{"compound": "ZnCd3Hg2O6", "space_group": "Cm", "method": "BEEF-vdW", "atomic volume [Å³/atom]": 15.4}
{"compound": "HNiOCl", "space_group": "R3m", "method": "DFT (PBEsol)", "atomic volume [Å³/atom]": 12.6}
{"compound": "TiWN2", "space_group": "P3m1", "method": "DFT (PBEsol)", "atomic volume [Å³/atom]": 11.7}
{"compound": "LaAlO3 (lanthanum aluminate)", "space_group": "Imma", "method": "r2SCAN meta-GGA", "atomic volume [Å³/atom]": 10.9, "observed": "LaAlO3 (Pm-3m): volume = 11.11 Å³/atom (diffraction)"}
{"compound": "BaMgBi2O5", "space_group": "Immm", "method": "WC", "atomic volume [Å³/atom]": 14.9}
{"compound": "Cu2InAlTe4", "space_group": "I-42m", "method": "r²SCAN+SOC", "atomic volume [Å³/atom]": 28.8}
{"compound": "ZrRuAl", "space_group": "Cmcm", "method": "PET-MAD-S 1.6 (machine-learned potential)", "atomic volume [Å³/atom]": 17.2}
{"compound": "MgAgInTe3", "space_group": "P1", "method": "HSE06 hybrid DFT", "atomic volume [Å³/atom]": 34.1}
{"compound": "AuSn", "space_group": "Pnma", "method": "r2SCAN meta-GGA", "atomic volume [Å³/atom]": 22.0, "observed": "AuSn (P63/mmc): volume = 22.35 Å³/atom (diffraction)"}
{"compound": "NiPd3Au2Zn2", "space_group": "Fmmm", "method": "SevenNet-l3i5 (machine-learned potential)", "atomic volume [Å³/atom]": 15.2}
{"compound": "Mn4CuAl5", "space_group": "P4/mmm", "method": "MACE-MPA-0 (machine-learned potential)", "atomic volume [Å³/atom]": 13.3}
{"compound": "VWSiC3", "space_group": "Cm", "method": "r2SCAN meta-GGA", "atomic volume [Å³/atom]": 11.5}
{"compound": "HfZrMnSi2", "space_group": "C2/m", "method": "DFT (PBEsol)", "atomic volume [Å³/atom]": 15.7}
{"compound": "Ba2ScN4", "space_group": "I4/mmm", "method": "SevenNet-l3i5 (machine-learned potential)", "atomic volume [Å³/atom]": 19.2}
{"compound": "Li2TaVS4", "space_group": "Amm2", "method": "r2SCAN meta-GGA", "atomic volume [Å³/atom]": 15.1}
{"compound": "Al5P2AsSb2", "space_group": "Imm2", "method": "r2SCAN meta-GGA", "atomic volume [Å³/atom]": 24.3}